Q: What does r2SCAN+D4 give for moissanite-6H (silicon carbide) (ε$_{biax}$ = -0.5% in the (10$\bar{1}$0) plane)?
A: The volume is 10.2 A^3/atom.
When unstrained SiC (6-layer polytype, P63mc) is measured, the volume is 10.36 Å³/atom (diffraction).

Q: What does r2SCAN+rVV10 give for PbFCl-type barium hydride chloride?
A: The volume is 22.8 A^3/atom.
Experimentally, it has a volume of 23.32 Å³/atom (diffraction).